Calculated properties

Task: estimate the HSE06@PBE result for a sheet of Zr2SeS3.
Answer: ionization potential (IP) 6.7 eV

Q: What does GLLB-SC give for a free-standing 2D crystal of Ga$_4$Se$_3$S in No. 8 (1 monolayer)?
A: The electron band mass is 0.28 m0.

Q: What does LDA give for CuBiOTe(1 0 0) in No. 129 (t$_{film}$ = 6.0 Å) (remark: doubtful)?
A: The mean density of states in a window of roughly ±0.2 eV centred on E$_F$ is 0.139 states/eV per atom.

Q: What does PBEsol give for K2WO4 in C2/m?
A: The volume per atom is 18 A^3/atom.
As measured, it has a volume of 18.36 Å³/atom (diffraction).

Task: estimate the PBE result for Mn$_2$Sb(1 0 0) in No. 129 (t$_{film}$ = 7.7 Å) (remark: not the ground state).
Answer: work function Φ 4.2 eV

Q: What does PBEsol give for Cd$_4$HgTe$_5$(1 0 0) in No. 82 (t$_{film}$ = 5.1 Å)?
A: The ionization potential (IP) is 5.3 eV.

Task: estimate the LDA result for a (11$\bar{2}$0)-cut slab of CdS (thickness ≈ 8 Å, Te substituted for the outermost S).
Answer: computed electronic band gap 1.7 eV

Q: What does r2SCAN give for TaNbS4 in P-3m1?
A: The mean density of states in a window of roughly ±0.4 eV centred on E$_F$ is 0.456 states/eV per atom.

Task: estimate the PBEsol result for Mg$_2$SSe(11$\bar{2}$0) in No. 166 (t$_{film}$ = 3.8 Å).
Answer: average nearest-neighbor distance ⟨d$_{NN}$⟩ 2.416 angstrom, film thickness measured between the outermost atomic centers 2.451 angstrom and minimum atomic pair distance r$_{min}$ 2.386 angstrom

Q: What does PBEsol give for the (0001) surface of dhcp Co in P63/mmc (4.0 Å film)?
A: The mean density of states in a window of roughly ±0.2 eV centred on E$_F$ is 0.765 states/eV per atom, the spin polarization near the Fermi level is -57.85 % and the maximum local spin moment is 1.663 Bohr magnetons.

Task: estimate the MACE-MPA-0 (machine-learned potential) result for a neutral gallium vacancy in AlGaMgO$_4$ in No. 160 (28-atom supercell, elemental reference states).
Answer: formation enthalpy 7.4 eV

Q: What does PET-OMAD-S (machine-learned potential) give for neutral germanium on the silicon site (site 5 of 5) in Si$_5$C$_3$Ge$_2$ in No. 8 (30-atom supercell, elemental reference states)?
A: The formation enthalpy is 0.5 eV.

Task: estimate the PBE result for LaGdH$_6$ in No. 166.
Answer: unit cell dimension a 3.821 angstrom and length of lattice vector c 18.79 angstrom

Q: What does PBEsol give for the (10-10) surface of Sc2VN3 in P-3m1 (13.3 Å film) (remark: doubtful: it includes the strain energy of another functional's geometry)?
A: The surface formation energy is 2.5 J/m2.

Q: What does r2SCAN give for the (10-10) surface of KMgSb in P63mc (4.2 Å film) (remark: doubtful: it includes the strain energy of another functional's geometry)?
A: The surface formation energy is 0.4 J/m2.

Task: estimate the PBE result for cubic ZnS(1 1 0) (t$_{film}$ = 17.1 Å) (remark: doubtful: it includes the strain energy of another functional's geometry).
Answer: surface formation energy 0.4 J/m2

Q: What does PBE give for a neutral oxygen vacancy (site 3 of 3) in KLaTi$_2$O$_6$ in No. 38 (30-atom supercell)?
A: The maximum host-atom displacement is 0.218 angstrom.

Task: estimate the PBE result for Mn$_2$NiAu(1 1 0) in No. 123 (t$_{film}$ = 4.2 Å).
Answer: surface formation energy 1.3 J/m2

Q: What does PBE+D3(BJ) give for a tin atom occupying an antimony lattice site in Al$_3$As$_2$Sb in No. 44 (1 out of 5) (remark: doubtful: it includes the strain energy of another functional's geometry)?
A: The substitutional energy is 1.3 eV.

Task: estimate the HSE03 result for InGaAs$_2$(11$\bar{2}$0) in No. 156 (t$_{film}$ = 10.5 Å).
Answer: electron affinity 4.0 eV

Task: estimate the revPBE result for Na2VBiO6 in R3 (remark: doubtful).
Answer: hole effective mass (harmonic mean over directions) 2.120 m0

Task: estimate the SevenNet-l3i5 (machine-learned potential) result for RhCo4Ni2 in R3m.
Answer: lowest ω$_{opt}$(Γ) (< 0 if imaginary) 56.97 cm-1

Q: What does r2SCAN give for SrPbHf$_2$Si$_6$O$_{18}$ in No. 149?
A: The hole effective mass (harmonic mean over directions) is 1.940 m0 and the ΔE$_{mix}$ vs. P$\bar{6}$c2 PbHfSi$_3$O$_9$ and P$\bar{6}$c2 SrHfSi$_3$O$_9$ is -0.108 meV/atom.

Task: estimate the PBE result for the (11-20) surface of Si3CGe2 in P3m1 (3.6 Å film).
Answer: computed smallest valence-to-conduction band gap at the same k-point 0.725 eV